DFT results

## NbMo2SSe5 (space group Cm)
r2SCAN+D3(BJ) results
unit-cell parameter a: 17.38 Å
unit-cell parameter b: 3.346 Å
c-axis lattice parameter: 6.595 Å
mass per unit volume: 6.437 g/cm³
mean nearest-neighbour distance: 2.494 Å
β (conventional cell): 106.8 deg

## YScIn2N4 (space group P21/m, monoclinic)
HSE06 results
unit-cell parameter a: 5.677 Å
unit-cell parameter b: 3.312 Å
c-axis lattice parameter: 10.95 Å
mass per unit volume: 6.860 g/cm³
mean nearest-neighbour distance: 2.296 Å
β (conventional cell): 99.36 deg

## HgGa4Sb4Se (space group Cm, monoclinic), sulfur-for-antimony substitution (site 4 of 4), 1 out of 12
r2SCAN results
unit-cell parameter a: 7.517 Å
unit-cell parameter b: 4.321 Å
c-axis lattice parameter: 17.98 Å
avg. dopant–NN distance (4 neighbors): 2.686 Å
relative change in volume per atom: -0.069 %

## gamma-yttrium pyrosilicate (space group P21/c, monoclinic), sulfur-for-oxygen substitution (site 3 of 4), 3.57% S-doped
HSE06 results
unit-cell parameter a: 4.717 Å
unit-cell parameter b: 10.91 Å
c-axis lattice parameter: 5.661 Å
mean dopant–nearest-neighbour distance: 2.093 Å
relative change in volume per atom: 2.009 %

## RbK2TeH (space group P4/mmm, tetragonal), bromine-for-tellurium substitution, 1 out of 8
r2SCAN results
unit-cell parameter a: 5.395 Å
c-axis lattice parameter: 5.678 Å
relative change in volume per atom: 2.729 %

## zinc metagermanate ilmenite, copper-for-germanium substitution, 1 out of 8
r2SCAN results
unit-cell parameter a: 4.968 Å
c-axis lattice parameter: 13.82 Å
avg. dopant–NN distance (6 neighbors): 1.941 Å
relative change in volume per atom: -0.164 %

## AgCu9 (space group P4/mmm, tetragonal)
r2SCAN results
unit-cell parameter a: 2.600 Å
c-axis lattice parameter: 17.83 Å
mass per unit volume: 9.360 g/cm³
mean nearest-neighbour distance: 2.523 Å
min. internuclear distance: 2.512 Å

## C15 TiCr2, niobium-for-titanium substitution, 1 out of 8
r2SCAN results
unit-cell parameter a: 6.835 Å
avg. dopant–NN distance (16 neighbors): 2.874 Å
relative change in volume per atom: 0.504 %

## In4Ga4As5Sb3 (space group Amm2), Pb substituting for In (next to 3 As and 1 Sb), 12.5% Pb
r2SCAN results
unit-cell parameter a: 4.311 Å
unit-cell parameter b: 8.599 Å
c-axis lattice parameter: 24.40 Å
avg. dopant–NN distance (4 neighbors): 2.805 Å
relative change in volume per atom: 1.395 %

## Cu15In4 (space group P4/mmm)
r2SCAN results
remark: doubtful: the k-mesh, or the interpolation on it, may be too coarse
unit-cell parameter a: 3.793 Å
c-axis lattice parameter: 18.21 Å

## RbMgBi (space group P4/nmm, tetragonal)
r2SCAN results
unit-cell parameter a: 4.979 Å
c-axis lattice parameter: 8.712 Å

## Pt3Bi2Se2 (space group I213), Pd substituting for Pt, 1 in 12
r2SCAN results
unit-cell parameter a: 8.598 Å
avg. dopant–NN distance (2 neighbors): 2.450 Å
relative change in volume per atom: -0.324 %

## InAl2BP4 (space group Pm, monoclinic), silicon-for-phosphorus substitution (site 4 of 4), 1 out of 16
r2SCAN results
unit-cell parameter a: 6.632 Å
unit-cell parameter b: 3.740 Å
c-axis lattice parameter: 6.707 Å
avg. dopant–NN distance (4 neighbors): 2.372 Å
relative change in volume per atom: 0.078 %

## HgZn2S3 (space group P3m1, trigonal)
HSE06 results
unit-cell parameter a: 3.940 Å
c-axis lattice parameter: 9.751 Å
mass per unit volume: 5.417 g/cm³
mean nearest-neighbour distance: 2.378 Å
min. internuclear distance: 2.334 Å

## VCo3 (space group Pm-3m), Au substituting for V, 1 in 8
r2SCAN results
unit-cell parameter a: 3.497 Å
avg. dopant–NN distance (12 neighbors): 2.534 Å
relative change in volume per atom: 1.800 %

## Sc3GaO6 (space group Cmc21, orthorhombic)
r2SCAN results
unit-cell parameter a: 8.285 Å
unit-cell parameter b: 10.42 Å
c-axis lattice parameter: 5.117 Å

## Hf5S8Se2 (space group P3m1, trigonal), tellurium-for-selenium substitution (site 1 of 2), 1 out of 6
r2SCAN+D3(BJ) results
unit-cell parameter a: 3.660 Å
c-axis lattice parameter: 29.91 Å
avg. dopant–NN distance (3 neighbors): 2.862 Å
relative change in volume per atom: 0.936 %

## Sc3Ge4 (space group Cmcm, orthorhombic)
r2SCAN results
unit-cell parameter a: 3.837 Å
unit-cell parameter b: 10.13 Å
c-axis lattice parameter: 13.66 Å

## zinc-blende mercuric telluride, chlorine-for-tellurium substitution, 1 out of 16
r2SCAN results
unit-cell parameter a: 6.586 Å
avg. dopant–NN distance (4 neighbors): 3.021 Å
relative change in volume per atom: 0.316 %

## MgRh2Si (space group Cmcm, orthorhombic)
r2SCAN results
unit-cell parameter a: 2.989 Å
unit-cell parameter b: 10.96 Å
c-axis lattice parameter: 6.962 Å
mass per unit volume: 7.519 g/cm³
mean nearest-neighbour distance: 2.476 Å
min. internuclear distance: 2.380 Å

## NaGaO2 (space group I-42d)
r2SCAN results
unit-cell parameter a: 5.176 Å
c-axis lattice parameter: 7.687 Å

## β-As2Te3 (space group R-3m), Bi substituting for Te (6-fold site), 1 in 21
r2SCAN+D3(BJ) results
unit-cell parameter a: 4.046 Å
c-axis lattice parameter: 29.46 Å
avg. dopant–NN distance (6 neighbors): 2.940 Å
relative change in volume per atom: -1.000 %

## CsTe4 (space group P21/c)
r2SCAN results
unit-cell parameter a: 8.037 Å
unit-cell parameter b: 7.361 Å
c-axis lattice parameter: 14.42 Å

## Th3P4-type Th3Sb4, sulfur-for-antimony substitution, 1 out of 16
r2SCAN results
unit-cell parameter a: 9.426 Å
avg. dopant–NN distance (9 neighbors): 3.370 Å
relative change in volume per atom: -1.227 %

## Ni2ZrGe2 (space group I4/mmm), Al substituting for Ge, 1 in 10
r2SCAN results
unit-cell parameter a: 3.840 Å
c-axis lattice parameter: 9.943 Å
avg. dopant–NN distance (5 neighbors): 2.324 Å
relative change in volume per atom: 0.107 %

## Ti5Pt3 (space group Cmmm, orthorhombic), zinc-for-platinum substitution (next to 4 Pt and 8 Ti), 1 out of 12
r2SCAN results
unit-cell parameter a: 7.932 Å
unit-cell parameter b: 8.140 Å
c-axis lattice parameter: 3.899 Å
avg. dopant–NN distance (12 neighbors): 2.793 Å
relative change in volume per atom: -0.214 %

## α-quartz silicon dioxide (space group P3221, trigonal)
r2SCAN results
unit-cell parameter a: 4.925 Å
c-axis lattice parameter: 5.423 Å
experimental value: a = 4.913, c = 5.405 Å (alpha-quartz, powder XRD)

## Zr2Sn (space group I4/mcm)
r2SCAN results
unit-cell parameter a: 6.939 Å
c-axis lattice parameter: 5.710 Å

## VMoO5 (space group P4/n), Nb substituting for Mo, 1 in 4
PBEsol results
unit-cell parameter a: 6.586 Å
c-axis lattice parameter: 4.457 Å
avg. dopant–NN distance (4 neighbors): 1.840 Å
relative change in volume per atom: 0.805 %

## Sc3SiTe2 (space group C2/m, monoclinic), selenium-for-tellurium substitution (site 2 of 3), 1 out of 12
r2SCAN results
unit-cell parameter a: 7.010 Å
unit-cell parameter b: 12.12 Å
c-axis lattice parameter: 7.078 Å
avg. dopant–NN distance (6 neighbors): 2.900 Å
relative change in volume per atom: -1.106 %

## orthorhombic silicon diselenide
r2SCAN+D3(BJ) results
unit-cell parameter a: 5.939 Å
unit-cell parameter b: 9.699 Å
c-axis lattice parameter: 5.840 Å
experimental value: a = 5.76, b = 6.03, c = 9.76 Å (diffraction, on the paper's own axes)

## Mg5Rh6Cu (space group C2/m, monoclinic), iron-for-rhodium substitution (next to 2 Cu, 6 Mg and 6 Rh), 1 out of 12
r2SCAN results
unit-cell parameter a: 7.520 Å
unit-cell parameter b: 13.04 Å
c-axis lattice parameter: 4.324 Å
avg. dopant–NN distance (14 neighbors): 2.832 Å
relative change in volume per atom: 0.657 %